Calculations on ordered In₀.₂₅Ga₀.₇₅P [R3m] (biaxial ε∥ = -3%, (0001) plane) with GFN1-xTB (tight binding) yield an atomic volume of 22.2 Å3/atom.
Calculations on ordered Pt₂Si₀.₅Ge₂.₅ [Imm2] with r²SCAN yield an atomic volume of 21.8 Å3/atom.
With PBE+D3(BJ), we obtain for CdGeS₂ [I4/mcm] (uniaxially strained by +2.25% along [001]) an atomic volume of 25.3 Å3/atom.
Calculations on Cd4SeTe3 [R3m] (at 6 GPa) with Stillinger-Weber (force field) yield an atomic volume of 28.8 Å3/atom.
Calculations on cuprite Cu₂O with MACE-MPA-0+D3(BJ) (machine-learned potential) yield an atomic volume of 12.8 Å3/atom. As measured, Cu2O (Pn-3m) has a volume of 12.96 Å³/atom (diffraction).
With PET-OMat-S (machine-learned potential), we obtain for BaCaCd₄Sb₄ [P2/m] (uniaxially strained by +4.5% along [010]) an atomic volume of 32.2 Å3/atom.
Calculations on TiSe₂ [P4₂/nmc] with GFN1-xTB (tight binding) (remark: doubtful: it relaxed to a cell whose proportions differ from the given one's by over 8%) yield an atomic volume of 19.5 Å3/atom. When TiSe2 (P-3m1) is measured, the volume is 21.80 Å³/atom (diffraction).
Calculations on ordered PtS₀.₅Se₁.₅ [P2₁/m] with LDA yield an atomic volume of 19.1 Å3/atom.
Calculations on CuGaAsCl [Cc] (-1.5% uniaxial strain along [010]) with PBE yield an atomic volume of 24.2 Å3/atom.
Calculations on RbNiCl3 [P63/mmc] (-0.75% biaxial strain in the (0001) plane) with SevenNet-l3i5 (machine-learned potential) yield an atomic volume of 25.5 Å3/atom. Measurements on unstrained RbNiCl3 (P63/mmc) find a volume of 24.74 Å³/atom (diffraction).
Calculations on Ge [Ia-3] with PBEsol yield an atomic volume of 20.9 Å3/atom. Measurements on Ge (Fd-3m) find a volume of 22.64 Å³/atom (298 K, diffraction).
Calculations on ordered Hf₀.₄Ti₀.₆C [R-3m] (biaxial ε∥ = +0.5%, (0001) plane) with PET-MAD-S 1.6 (machine-learned potential) yield an atomic volume of 11.2 Å3/atom.
Calculations on Mg2Zn2SeTe3 [Fmm2] with PBEsol yield an atomic volume of 28.8 Å3/atom.
With SevenNet-l3i5 (machine-learned potential), we obtain for Zn2NbAsO7 [C2/m] an atomic volume of 13.4 Å3/atom.
Calculations on alpha-PbO [P4/nmm] (biaxial ε∥ = +1.5%, (001) plane) with LDA yield an atomic volume of 19.0 Å3/atom. Experiment gives unstrained PbO (P4/nmm) a volume of 19.83 Å³/atom (295 K, diffraction).
With PBE, we obtain for VSiC₂ [R3m] an atomic volume of 11.1 Å3/atom.
Calculations on SrZnAsI [Pmm2] with PBE+D3(BJ) yield an atomic volume of 37.6 Å3/atom.
Calculations on Lu₄Ho₈Co₃Pb₂ [I4/mmm] with PBE yield an atomic volume of 26.2 Å3/atom.
With r²SCAN, we obtain for SnSiGe₂O₈ [P-1] (biaxial ε∥ = +1%, (001) plane) an atomic volume of 9.7 Å3/atom.
Calculations on VAlB₄ [Pmmm] with PBE yield an atomic volume of 8.1 Å3/atom.
Calculations on 2H-SiC [P6₃mc] (uniaxially strained by -1% along [0001]) with Tersoff (force field) yield an atomic volume of 10.0 Å3/atom. Measurements on unstrained SiC (P63mc) find a volume of 10.34 Å³/atom (diffraction).
With PBEsol, we obtain for HfPtSi [Pnma] (uniaxially strained by -1.5% along [001]) an atomic volume of 15.8 Å3/atom. In the lab, unstrained HfPtSi (Pnma) shows a volume of 15.91 Å³/atom (diffraction).
With PBE+D3(BJ), we obtain for Zn₂In₂S₅ [P-3m1] an atomic volume of 19.3 Å3/atom. Experimentally, Zn2In2S5 (R3m) has a volume of 22.00 Å³/atom (diffraction).
With PBEsol, we obtain for MgAg₆Cl₈ [Fm-3m] an atomic volume of 21.3 Å3/atom.